First-principles data

We ran Boltzmann equation in r2SCAN on AcAl₂LaO₆ (space group Fm3̄m) (temperature: 300) and found that its mean κ_lat at T = 300 K obtained by solving the phonon Boltzmann equation with r2SCAN force constants is 9.02 W/m-K, its lattice thermal conductivity along the least conductive direction at 300 K (r2SCAN) is 9.00 W/m-K, its highest-to-lowest directional ratio of lattice thermal conductivity κ_l at 300 K obtained by solving the BTE with r2SCAN force constants is 1.00, its average frequency-normalised phonon linewidth at 300 K (Boltzmann transport, r2SCAN) is 2.20 % and its off-diagonal share of the lattice thermal conductivity at 300 K from r2SCAN Boltzmann transport is 7.00 %.
When CdSb₂ (space group Pna2₁) is calculated with Boltzmann equation in r2SCAN+rVV10, the off-diagonal share of the lattice thermal conductivity at 300 K from r2SCAN Boltzmann transport is 2.12 %, the highest-to-lowest directional ratio of lattice thermal conductivity κ_l at 300 K obtained by solving the BTE with r2SCAN force constants is 1.13, the lattice thermal conductivity along the least conductive direction at 300 K (BTE, r2SCAN) is 2.80 W/m-K, the average frequency-normalised phonon linewidth at 300 K (Boltzmann transport, r2SCAN) is 1.93 % and the mean κ_lat at T = 300 K obtained by solving the phonon Boltzmann equation with r2SCAN force constants is 2.96 W/m-K.
We ran r²SCAN on In6ReO12 (space group R-3) (remark: the magnetic order is undecided) and found that its net magnetic moment μ is 0.05 μB per atom.
When Lu2MoO6 (space group C2/c) (temperature: 300) is calculated with r2SCAN+U, the phonon thermal conductivity in the c direction at 300 K from the BTE with r2SCAN+U force constants is 3.13 W/m-K.
We ran GGA-PBEsol on C₂Mg₃N₁₀Zr₉ (space group P3̄m1) and found that its cell volume per atom is 11.7 Å³ per atom.
When the AgBr₅Ge₂ (001) surface (space group C2/m) is calculated with r2SCAN+rVV10, the E_surf is 0.20 J m-2.
We ran GGA-PBEsol on TlPb2 (space group P-3m1) and found that its ΔE_f is -0.01 eV/atom.
When CsCu2Br3 (space group Cmcm) is calculated with r2SCAN+rVV10, the cell volume per atom is 27.9 Å³ per atom. In the lab, it shows a volume of 29.52 Å³/atom (diffraction).
We ran r²SCAN on ScTi3S4 (space group P-6m2) and found that its shear modulus G is 95 GPa and its Young's modulus is 231 GPa.
When O₄Sn₂Ti (space group P4₂/mbc) (temperature: 300) is calculated with Boltzmann equation in r2SCAN+U, the average lattice thermal conductivity at 300 K (r2SCAN+U) is 4.01 W/m-K, the lowest directional κ_L at 300 K (r2SCAN+U, phonon BTE) is 2.72 W/m-K, the ratio of maximum to minimum directional lattice thermal conductivity at 300 K from the Boltzmann transport equation with r2SCAN+U is 2.42, the mean fractional linewidth ⟨Γ/ω⟩ at T = 300 K from the r2SCAN+U phonon Boltzmann equation is 4.01 % and the relative contribution of phonon coherences to the lattice thermal conductivity at 300 K (BTE, r2SCAN+U) is 12.03 %.
We ran r2SCAN+U+rVV10 on VSiF8 (space group Pmna) and found that its calculated density is 3.35 g/cm³ and its signed distance to the hull of all other phases (positive above) is 87 meV atom⁻¹.
We ran HSE on ruarsite (AsRuS) and found that its calculated direct band gap is 1.96 eV and its calculated electronic band gap E_g with SOC included is 1.54 eV. As measured, it has an optical gap of 1.2 eV (arsenopyrite type, 298 K, approximate, diffuse reflectance).
When TiRu2O6 (space group P21/c) is calculated with r²SCAN, the ΔE_f is -1.87 eV/atom.
When CdGa4ON4 (space group P3m1) is calculated with r²SCAN, the optical dielectric constant calculated with r2SCAN is 5.64.
When BaLaScZrO6 (space group C2/m) (start: r²SCAN) is calculated with G0W0@r2SCAN, the minimum direct gap from r²SCAN-based G₀W₀ is 5.72 eV and the r2SCAN-based G0W0 direct–fundamental gap difference is 0.00 eV.
When Si₄TaV (space group P6₄22) is calculated with r²SCAN, the bulk elastic modulus is 189 GPa.